Computed values

## Lu1 O4 Sb1 (I4$_{1}$/a)
HSE12s results
computed smallest direct gap: 4.601 eV

## PbZn4Se2Te3 (R3m)
r2SCAN+SOC results
computed band gap: 0.4 eV

## Cu2 Ge1 O4 (Fddd), under biaxial strain of +2% in the (110) plane, other dimensions fixed
PBEsol results
remark: doubtful: it relaxed to a cell whose proportions differ from the given one's by over 8%; without LO-TO splitting
highest zone-center phonon: 704 cm-1

## Ge1 Mg2 Se6 Sn1 (R3)
r²SCAN results
remark: without LO-TO splitting
highest zone-center phonon: 253 cm-1

## Ag2 Ga2 Sr1 (I4/mmm)
HSE12s results
volume: 23 Å³/atom

## In1 N3 Sc2 (Immm)
PBEsol results
lowest optical phonon at the zone centre (negative if imaginary): 135.2 cm⁻¹
mean lattice thermal conductivity at 300 K: 13.49 W/(m K)
mean lattice thermal conductivity at 300 K with a single isotope of each element: 13.50 W/(m K)

## Ba1 Fe1 P2 Rh1 (I$\bar{4}$m2)
rVV10 results
formation energy: -0.9 eV/atom

## Al4 Ga2 Ge1 La4 Sn1 (Imm2)
PBEsol results
volume: 24 Å³/atom

## As1 Cu4 Pd1 (F$\bar{4}$3m)
r²SCAN results
formation energy: 0.1 eV/atom

## CsCl-type RuSi, +1.12% shear, axes [110] and [001]
HISS results
density of states within about 0.2 eV of the Fermi level: 0.120 states/eV per atom
energy relative to the unstrained cell: 0.448 meV/atom
shear stress: 1.069 GPa

## O5 P1 Ta1 (P4/nmm)
MACE-MPA-0 (machine-learned potential) results
formation energy: -2.8 eV/atom

## Co1 Ge1 Mn2 (F$\bar{4}$3m)
r²SCAN results
remark: doubtful: the run may have ended in a false, metastable or unconverged electronic or spin state
density of states within about 0.2 eV of the Fermi level: 0.450 states/eV per atom
mean Fermi velocity: 4.255 10⁵ m/s
spin polarisation near the Fermi level: -17.53 %
largest spin moment on one atom: 3.846 μB

## Ni3 W1 (R$\bar{3}$m)
AM05 results
computed band gap: 0.0 eV

## Ru2 Si1 W1 (P4/mmm)
r²SCAN results
formation energy: -0.4 eV/atom

## Bi1 Cs1 F6 Hg1 (P312)
PET-MAD-S 1.6 (machine-learned potential) results
formation energy: -2.3 eV/atom

## Al1 Be2 Cu1 S4 (I$\bar{4}$2m)
r²SCAN results
density: 3.006 g/cm³
mean distance to the nearest neighbour: 2.168 Å
lattice constant a: 5.054 Å
lattice constant c: 10.24 Å
mean distance from the Al site to its 4 nearest neighbours: 2.252 Å

## Zr2Tl (I4/mmm)
r²SCAN results
density of states within about 0.2 eV of the Fermi level: 0.728 states/eV per atom
mean Fermi velocity: 3.636 10⁵ m/s

## NaLaSe2 (R-3m)
PBEsol results
volume: 28 Å³/atom

## Rb1 Sb1 Sn1 (R3m)
r²SCAN results
formation energy: -0.4 eV/atom

## Cl1 H1 Pb1 Se1 (C2/m), +3% (001) biaxial strain
DD-r2SCANH+SOC results
computed smallest direct gap: 2.870 eV

## Cd2 Pt3 Si1 (R$\bar{3}$m)
r²SCAN results
volume: 17 Å³/atom

## Ge1 Pd1 Sc1 (P$\bar{6}$2m)
HSE03 results
computed band gap: 0.0 eV
lab value: band gap = 0 eV (a metal, no gap)

## As1 Cs1 H1 Na1 (P3m1)
PBEsol results
remark: doubtful
mean electronic relative permittivity: 5.353
long-wavelength refractive index (mean over directions): 2.314

## Ga7 N2 P5 (R3m)
PBEsol results
volume: 18 Å³/atom